Simulation summary

(010) monoclinic Tl$_{2}$Cu$_{2}$HfS$_{4}$ surface (#12), thickness t = 5.6 Å by N12 (remark: doubtful: it includes the strain energy of another functional's geometry) → surface energy 0.37 J/m²
(100) tetragonal Ra$_{2}$MgF$_{6}$ surface (#139), thickness t = 6.1 Å by GGA-PBEsol → electron affinity 1.90 eV
triclinic Sr$_{3}$PtSn$_{3}$ (#2), Sb incorporated on the Sn sublattice (Sb$_{Sn}$) (next to 1 Pt and 1 Sn), sublattice concentration 1/12 by GGA-PBEsol → density of states within about 0.4 eV of the Fermi level 0.439 states/eV per atom
monoclinic Ti$_{2}$CoAl (#8), Ta incorporated on the Ti sublattice (Ta$_{Ti}$) (3-fold site), sublattice concentration 1/18 by GGA-PBEsol → density of states within about 0.4 eV of the Fermi level 1.027 states/eV per atom, net spin moment of the cell 0.000 μB, largest spin moment on one atom 0.000 μB
Pt2NiAl3 (P-4m2), Hg substituting for Al (site 1 of 3), 1 in 12 by HSE → density of states within about 0.4 eV of the Fermi level 0.353 states/eV per atom
orthorhombic Pt$_{3}$NiCuAl$_{7}$ (#38) by WC → density of states within about 0.4 eV of the Fermi level 0.375 states/eV per atom
(11-20) rhombohedral PdNiCu$_{2}$ surface (#166), thickness t = 6.5 Å by GGA-PBEsol → work function 4.70 eV
(11-20) rhombohedral BaSrPdGa surface (#160), thickness t = 4.4 Å by GGA-PBEsol → density of states within about 0.2 eV of the Fermi level 0.910 states/eV per atom
Ta2Mo3S10, neutral S-on-Mo antisite (site 3 of 3) in a sheet, 30-atom cell by r²SCAN → height between the outermost atoms 3.346 Å, mean outward shift of the defect site's first shell of neighbours 0.133 Å, largest shift of a host atom 0.257 Å
tetragonal BiOBr by HSE06+D3(BJ) → calculated widest gap near the Fermi level 3.075 eV, calculated gap between filled and empty levels 3.075 eV [observed: band gap 2.79 eV (tetragonal layered BiOBr, powder, UV-visible diffuse reflectance)]
Au5In6Sb4 (P1), neutral Au vacancy (site 5 of 5), 30-atom cell, from the pure elements by optPBE-vdW (remark: doubtful: it includes the strain energy of another functional's geometry) → defect formation energy 0.53 eV
SrBe2PAs (I4mm), (100) surface, 5.6 Å film by HSE03 (remark: doubtful: the cells may differ in a second way, such as a distortion that only some of them made, so their differences needn't come from the stated change) → electron affinity 3.86 eV
tetragonal Ba$_{2}$AuGa$_{3}$Ge$_{4}$ (#115), neutral Ga vacancy (V$_{Ga}$) (5-fold site), 40-atom cell, chemical potentials of the pure elements by GGA-PBEsol → defect formation energy 1.04 eV
Pt6Ag5 (C2/m) by HSE → density of states within about 0.4 eV of the Fermi level 0.454 states/eV per atom
tetragonal La$_{3}$TiPd$_{12}$ (#123), neutral La vacancy (V$_{La}$) (site 2 of 2), 32-atom supercell by r2SCAN+D3(BJ)-ATM+SOC → density of states within about 0.4 eV of the Fermi level 0.454 states/eV per atom
monoclinic Cs$_{2}$SnHg$_{2}$Te$_{4}$ (#12) by HSE → volume 38.9 Å³ per atom